## Ba2NiNbO6 in R-3m
r2SCAN+U results
first-step weight loss due to O2 release: 1.5 %

## SrMg2AlN3 in Pbca
r2SCAN results
E_form: -1.08 eV atom⁻¹

## NiCuZn2 in I4/mmm
r2SCAN results
ρ: 8.76 g/cm3
cohesive energy of the solid: 3.04 eV atom⁻¹
density of states at the Fermi level: 0.396 per eV per atom

## LiAgF4 in I4/mcm
r2SCAN+rVV10 results
V/N: 11.4 Å^3/atom

## Fe2Co4Pt9Al in P4/mmm, (114) face
r2SCAN results
workfunction: 5.07 eV

## NaBaScWO6 in F-43m
HSE06 results
total magnetic moment per atom: 0.00 μB per atom

## Pd3Al5 in R-3m, (10-11) face
r2SCAN results
E_surf: 1.39 J m-2

## Li12Cu10Te11 in P1
r2SCAN+rVV10 results
V/N: 18.8 Å^3/atom

## Bi4Ge3O12 in I-43d, neutral O vacancy
HSE06 results
M_tot(with vacancy) − M_tot(pristine): 0.00 μ_B

## Fe12O13 in P1
r2SCAN+U+rVV10 results
computed min. direct gap: 0.26 eV

## AuInO2 in R-3m
r2SCAN results
E_form: -1.17 eV atom⁻¹

## CuAlTeS in Pmc2_1, H(i) defect
r2SCAN, against HSE06's band edges results
position of the defect's donor level below E_CBM: 1.03 eV
acceptor ionization energy ΔEA from the valence band edge: 0.33 eV
ionization energy of the deepest defect level, measured from the nearer band edge: 0.33 eV
E_f(H_i⁺, EF = E_VBM): 1.64 eV

## Hf3GaGe4Te in I-4m2, (001) surface
r2SCAN+rVV10 results
workfunction: 4.91 eV

## Zn2SnSiN4 in Pc
r2SCAN results
E_form: -0.52 eV atom⁻¹

## Li3Ta8Os3Ir5Sn5Ge3 in Pmm2
DD-RSH-CAM with spin-orbit coupling results
computed energy band gap: 0.89 eV

## MnFe3As8 in P2/m
r2SCAN results
maximum local moment m_max: 3.04 μ_B
μ0M: 0.00 T
absolute spin polarisation at the Fermi level: 0.00 %
energy of the lowest non-ferromagnetic order relative to the ferromagnetic state: -40 meV per magnetic atom

## NdTaO4 in I222
PBEsol results
shear modulus: 31 GPa
elastic modulus: 85 GPa

## NaBa12Ag6 in Im-3, (111) face
r2SCAN results
workfunction: 2.44 eV

## CuNbO3 in C2/m
r2SCAN+rVV10, without spin-orbit coupling, over all directions results
electron effective mass m*: 4.07 m0

## M-YTaO4 in C2/c
r2SCAN results
shear modulus: 78 GPa
elastic modulus: 202 GPa
experimental value: YTaO4 (P2/c): Young's modulus = 182 GPa (film, nanoindentation)

## Be15Al4O21 in P31m
HSE06 results
computed energy band gap: 8.76 eV

## Ca2TaN3 in Cmc2_1, (100) face
r2SCAN results
non-dissociative H2 adsorption energy with the r2SCAN functional: -0.11 eV

## pseudowollastonite (CaSiO3) in C2/c, Cl(i) defect
the study of a defect (r2SCAN, against HSE06's band edges) results
defect formation energy at mid-gap under the most favorable growth conditions: 1.51 eV
mid-gap formation enthalpy ΔHf of the Cl interstitial (Δμ_Cl = 0 relative to the element): 0.31 eV

## Sr2Bi3FeO12 in P-31m
r2SCAN results
maximum local moment m_max: 2.34 μ_B
μ0M: 0.00 T
energy of the lowest non-ferromagnetic order relative to the ferromagnetic state: -2.5 meV per magnetic atom